Simulation summary

When Si3Te2S (P-3m1) is calculated with r2SCAN+rVV10, the compression modulus is 59 GPa. We ran r2SCAN+rVV10 on BaP8 (P-1) and found that its compression modulus is 44 GPa. When HfMoSb4 (Cm) is calculated with r2SCAN+rVV10, the compression modulus is 101 GPa. As measured, ZrSiO4 (I41/amd) has a bulk modulus of 227 GPa (zircon). We ran r2SCAN+rVV10 on zircon-type ZrSiO4 and found that its compression modulus is 232 GPa. When CaAg5In (I-4m2) is calculated with DFT-r2SCAN, the compression modulus is 77 GPa. When AlHg2CuSe4 (I-4) is calculated with DFT-r2SCAN, the compression modulus is 59 GPa. When ScHf2N3 (P-3m1) is calculated with DFT-PBEsol, the compression modulus is 258 GPa. When sodium hydrogen cyanamide (Pbcm) is calculated with r2SCAN+rVV10, the compression modulus is 34 GPa. When Sc4TeSe3 (Pmmm) is calculated with DFT-r2SCAN, the compression modulus is 81 GPa. We ran r2SCAN+rVV10 on Gd3InO (Pm-3m) and found that its compression modulus is 86 GPa. We ran DFT-r2SCAN on SrLi3P2 (C2/m) and found that its compression modulus is 44 GPa. When MgCa2P2 (Cmc21) is calculated with DFT-r2SCAN, the compression modulus is 53 GPa. We ran DFT-r2SCAN on Ir7HoSr24O48 (P-1) and found that its compression modulus is 96 GPa. We ran DFT-r2SCAN on RhIn7Sc8F48 (R-3) and found that its compression modulus is 14 GPa. When SrP2 (P21/c) is calculated with DFT-r2SCAN, the compression modulus is 42 GPa. We ran DFT-r2SCAN on CuNiCeGe2 (P4/nmm) and found that its compression modulus is 110 GPa. We ran DFT-r2SCAN on SnGa5La3O14 (P321) and found that its compression modulus is 138 GPa. We ran DFT-r2SCAN on Hf4Co2In3Ga2 (P2/m) and found that its compression modulus is 110 GPa. When Sn4Cu9Sr (I4/mcm) is calculated with DFT-r2SCAN, the compression modulus is 103 GPa. When LiNbO3-type magnesium metastannate is calculated with DFT-r2SCAN, the compression modulus is 176 GPa. In the lab, GaSe (P-6m2) shows a bulk modulus of 28.6 GPa (the Reuss average, which is a lower bound, from measured elastic constants). When epsilon-gallium selenide is calculated with r2SCAN+rVV10, the compression modulus is 32 GPa. We ran DFT-r2SCAN on In5NiGd (P4/mmm) and found that its compression modulus is 70 GPa. We ran r2SCAN+rVV10 on Zn2Ca (Imma) and found that its compression modulus is 53 GPa. We ran r2SCAN+U on TcCoAs2O6 (C2/c) and found that its compression modulus is 56 GPa.